First-principles data

At the DFT (PBEsol) level, Cd3Hg2S2Te3 [Cm] (remark: doubtful: it includes the strain energy of another functional's geometry) shows an energy of formation of -0.30 eV/atom.

According to SevenNet-l3i5 (machine-learned potential), ordered HgS0.5Se0.5 [P3m1] has an energy of formation of -0.17 eV/atom.

At the MACE-MPA-0+D3(BJ) (machine-learned potential) level, MgPbZrHfO6 [I-4] shows an energy of formation of -2.88 eV/atom.

At the DFT (PBEsol) level, AlYO3 [Imma] shows an energy of formation of -3.41 eV/atom. In experiments on AlYO3 (perovskite, Pnma), the formation enthalpy is -1813.4 kJ/mol (298 K).

According to DFT-LDA, YGa6InN8 [P-42m] (remark: doubtful: it includes the strain energy of another functional's geometry) has an energy of formation of -0.68 eV/atom.

At the rev-vdW-DF2 level, AlB5N3P3 [P3m1] shows an energy of formation of -0.02 eV/atom.

According to DFT (PBE), RuCoNiSi6 [I4mm] has an energy of formation of -0.38 eV/atom.

According to SevenNet-l3i5 (machine-learned potential), HgAuGe8 [C222] has an energy of formation of 0.19 eV/atom.

According to PBE+U, Mn4Fe3PtO12 [P-1] has an energy of formation of -1.68 eV/atom.

At the PBE+U level, Cr3Ni2Sr5O14 [C2/m] shows an energy of formation of -2.30 eV/atom.

According to PET-OMAD-S (machine-learned potential), InBN2 [P3m1] has an energy of formation of 0.05 eV/atom.

At the SevenNet-l3i5 (machine-learned potential) level, TaLiO3 [P4/mbm] shows an energy of formation of -2.62 eV/atom. As measured, TaLiO3 (rhombohedral, R3c) has a formation enthalpy of -1416 kJ/mol (powder, 298 K, oxide melt solution calorimetry with thermochemical cycle).

At the r²SCAN+rVV10 level, B2Al4N3Sb3 [P3m1] shows an energy of formation of -0.08 eV/atom.

According to DFT (PBE), ordered Hf0.5Ti0.5I4 [C2] (remark: doubtful: it includes the strain energy of another functional's geometry) has an energy of formation of -1.00 eV/atom.

At the PET-OMat-S (machine-learned potential) level, CdLa4CaSe8 [I-4] shows an energy of formation of -1.78 eV/atom.

At the vdW-DF2 level, Ga4Ge [R-3m] shows an energy of formation of 0.12 eV/atom.

At the DFT (PBEsol) level, Ba2CaTa3O9 [P4/mmm] shows an energy of formation of -2.95 eV/atom.

At the rSCAN level, SnSi3Ge4 [P3m1] (remark: doubtful: it includes the strain energy of another functional's geometry) shows an energy of formation of 0.08 eV/atom.

According to MACE-MPA-0 (machine-learned potential), SnVSe4 [P3m1] (remark: doubtful: it includes the strain energy of another functional's geometry) has an energy of formation of -0.42 eV/atom.

According to DFT-LDA, AlBN2 [P-6m2] (remark: doubtful: it includes the strain energy of another functional's geometry) has an energy of formation of -0.74 eV/atom.

At the PET-MAD-S 1.6 (machine-learned potential) level, SnSi3CGe3 [Cm] shows an energy of formation of 0.15 eV/atom.

According to PET-OMAD-S (machine-learned potential), GaSc2N3 [P-3m1] has an energy of formation of -1.44 eV/atom.

According to rSCAN, MoSnSe4 [P2/m] (remark: doubtful: it includes the strain energy of another functional's geometry) has an energy of formation of -0.37 eV/atom.

According to PBE+U, NaCo2TlO4 [C2/m] has an energy of formation of -1.24 eV/atom.